crystal  symmetry  system  method  remark  computed energy gap [eV]  experimental value
Lu4SnN2S  P-6m2  -  HSEsol  -  0.0  -
argentic fluoride (AgF2)  P2_1/c  (001) biaxial strain, ε∥ = +1%, ε⊥ = 0  hybrid DFT (HSE06)  -  0.0  unstrained AgF2 (alpha-AgF2, Pbca): band gap 2.2 eV (ceramic, spectroscopic ellipsometry)
Pb2VO4  I4/mmm  on the lattice of Ba2VO4  hybrid DFT (HSE06)  -  1.9  -
monoclinic HfO2  P21/c  +1.5% shear strain between [100] and [010]  HISS+SOC  -  6.5  unstrained HfO2 (monoclinic, P21/c): band gap 5.8 eV
SnSi3  Cm  +1.5% equibiaxial strain in (001)  hybrid DFT (HSE06)  -  0.8  -
CuZn2Ga  P6_3/mmc  -  DFT (r2SCAN)  -  0.0  -
IrAgCu2Al4  Cmm2  -  hybrid DFT (HSE06)  -  0.0  -
W5NbAl2  P-4m2  -  hybrid DFT (HSE06)  -  0.0  -
NbPtTl  F-43m  -  PBE0  -  1.8  -
BeMgCd2TeSe3  Cm  -  hybrid DFT (HSE06)  -  2.1  -
Co4In3Ge  Pmmm  -  HSEsol  -  0.0  -
LuTi2TaO8  I-4m2  -  DD-r²SCANH  -  5.0  -
Mg2HgZn2Se5  R3m  -  AM05  -  0.8  -
RbPN2  Fd-3m  -  hybrid DFT (HSE06)  -  4.4  -
HfTi2S6  P-31m  (0001) biaxial strain, ε∥ = -1.5%, ε⊥ = 0  r²SCAN+D3(BJ)  -  0.3  -
FrLaO2  P6_3/mmc  fixed FrYO2 cell  hybrid DFT (HSE06)  -  4.1  -
HfZr2SSe5  P3m1  -  rVV10  -  0.3  -
MgCdZnS3  Cm  -  HISS  -  3.7  -
BeZnSe2  Pmn2_1  -  HISS  -  3.7  -
Ru2Co  P-62m  -  hybrid DFT (HSE06)  -  0.0  -
Hf2TiRh  P4/mmm  on the lattice of Hf2MnRh  DFT (PBEsol)  -  0.0  -
TiTa2C2  Immm  -  rMS-RPBEl  -  0.0  -
MgLa2  P4/mmm  -  hybrid DFT (HSE06)  -  0.0  -
PtCl3I  C2/m  (001) biaxial strain, ε∥ = +2.4%, ε⊥ = 0  HSE06+D3(BJ)  -  1.2  -
In3AlP2As2  P3m1  -1.5% strain applied along the [1-100] axis  hybrid DFT (HSE06)  -  1.1  -
LiAg2NbSe4  P-42m  -  PBE0  -  2.7  -
VZn2  P6/mmm  -  hybrid DFT (HSE06)  not the ground state; doubtful  0.0  -
Ga4AlPAs4  R3m  -0.75% equibiaxial strain in (0001)  HSEsol  -  1.6  -
magnesium titanium trioxide (MgTiO3)  R3c  fixed MgSnO3 cell  hybrid DFT (HSE06)  -  5.0  unstrained MgTiO3 (geikielite, R-3): band gap 3.7 eV
InGaSe3  P21/m  -  HISS  -  1.5  -
Ta5W3  Cmmm  -  hybrid DFT (HSE06)  -  0.0  -
BiSbTe3  P2/m  pressure: 1.5 GPa  HISS+SOC  doubtful: the k-points may have missed a band edge, or a crossing of bands  0.3  -